Crystal, Space group, System, Theory, Remark, Result, measured
Hf3N4, "R-3m, No. 166", -, PBEsol, -, volume 11.7 Å³/atom, Hf3N4 (I-43d): volume 10.75 Å³/atom (diffraction)
Hf3TaS6TeSe, Cm, -, optB88-vdW, -, volume 23.3 Å³/atom, -
InHHfF6, "P1, No. 1", -, PBEsol, -, density 4.115 g/cm³; mean distance to the nearest neighbour 1.739 Å; lattice constant a 5.243 Å; lattice constant b 5.710 Å; lattice constant c 6.006 Å; mean distance from the In site to its 7 nearest neighbours 2.926 Å, -
AuGaTe2, "I-42d, No. 122", +1.2% uniaxial strain along [110], HSE06, -, computed band gap 0.27 eV, -
HfZr3C2N2, "Pmmm, No. 47", -, r2SCAN, -, formation energy -1.57 eV/atom, -
Rb2Na4Ag2S3O, "Pm, No. 6", -, HSE06, -, bulk modulus 18 GPa, -
YIn5Bi2O14, "C2/m, No. 12", -, PBEsol, -, volume 12.9 Å³/atom, -
Ta2GaGe, R3m, -, r2SCAN+rVV10, doubtful: it includes the strain energy of another functional's geometry, formation energy -0.07 eV/atom, -
LiPbCl3, "Pm, No. 6", -, r2SCAN, -, formation energy -1.62 eV/atom, -
Cd2MnO3, "P63mc, No. 186", -, PBEsol, not the ground state, formation energy -1.07 eV/atom, -
AuAl3P4, P3m1, -, r2SCAN, -, density 4.033 g/cm³; mean distance to the nearest neighbour 2.365 Å; lattice constant a 3.833 Å; lattice constant c 13.00 Å; mean distance from the Au site to its 4 nearest neighbours 2.426 Å, -
Zn3Al, "Cmmm, No. 65", -, r2SCAN, without LO-TO splitting, highest zone-center phonon frequency 281 cm-1, -
La2Sr2S3OCl2, Pm, -, r2SCAN, -, formation energy -2.58 eV/atom, -
NaCdBi, "F-43m, No. 216", -, PBEsol, -, bulk modulus 32 GPa, -
LaGe2TaO8, I-4m2, -, PBEsol, -, lowest optical phonon at the zone centre (negative if imaginary) 55.45 cm⁻¹; mean electronic relative permittivity 4.614; mean lattice thermal conductivity at 300 K 3.390 W/(m K); lattice thermal conductivity across the c axis at 300 K 3.290 W/(m K); mean lattice thermal conductivity at 300 K with a single isotope of each element 3.397 W/(m K); long-wavelength refractive index (mean over directions) 2.148, -
Ba2Zn2SnAs, "P-6m2, No. 187", -, HSE06, -, density of states within about 0.2 eV of the Fermi level 0.663 states/eV per atom, -